| Crystal | Space group | Theory | Magnetic moment [Bohr magnetons per atom] | measured |
|---|---|---|---|---|
| ThRuB2 | Pnma | PBE | 0.0 | - |
| NaGdS2 | R-3m | PBEsol | 0.0 | saturation moment per atom 1.8 μB (powder, 0.5 K, SQUID magnetometry) |
| rock-salt lanthanum mononitride | - | r2SCAN+rVV10 | 0.0 | - |
| IrPd2Zn3 | Cmmm | r²SCAN | 0.0 | - |